Computed values

PBE run on ordered Nb0.5Ta0.5Co3 (P4/mmm) finished: electronic DOS in a window of about ±0.2 eV centered on the Fermi energy = 1.057 states/eV per atom
r2SCAN run on AlB2-type tungsten diboride finished: density = 12.97 g/cm³, average nearest-neighbor distance = 1.964 angstrom, a-axis length = 3.012 angstrom, unit-cell edge length c = 3.348 angstrom, mean W-site bond distance (CN = 12) = 2.414 angstrom; vs experimental value: a = 3.02, c = 3.05 Å (AlB2 type); WB2 (hexagonal): density = 12.75 g/cm³
MACE-MPA-0 (machine-learned potential) run on TlInP2 (R3m) finished: bulk modulus = 64 GPa
r²SCAN+D3(BJ)-ATM run on ordered Mg0.25Zn0.75S (P3m1) finished: volume per atom = 20 A^3/atom
PBEsol run on Ba5P4 (Pnma), +1.6% [001] uniaxial strain finished: volume per atom = 32 A^3/atom; vs experimental value: unstrained Ba5P4 (Pnma): volume = 32.10 Å³/atom (diffraction)
PET-OMAD-S (machine-learned potential) run on epsilon-tantalum(III) nitride (P-62m) finished: ΔH_f = -1.3 eV/atom; vs experimental value: TaN (hexagonal): formation enthalpy = -251 kJ/mol, or -1.3 eV/atom (298 K)
PBE run on ErCo4Si (P-6m2) finished: volume per atom = 14 A^3/atom
PBE run on Fe5Sn2As (Pbam) finished: ΔH_f = 0.2 eV/atom
GFN1-xTB (tight binding) run on ordered Ga0.75Al0.25N (P3m1), -0.8% [0001] uniaxial strain finished: strain energy = 0.444 meV/atom, σ_uniaxial (tensile > 0) = -1.405 GPa
PBE run on LiPtIn2 (Fm-3m) finished: electronic DOS in a window of about ±0.2 eV centered on the Fermi energy = 0.247 states/eV per atom, mean magnitude of the group velocity on the Fermi surface = 10.95 10⁵ m/s
rigid-ion Morse (force field) run on MgZn3O4 (Amm2), -0.8% uniaxial strain along [010] finished: volume per atom = 12 A^3/atom
rSCAN run on LuTaO4 (P-4m2) finished: directionally averaged hole effective mass (harmonic mean) = 1.451 mₑ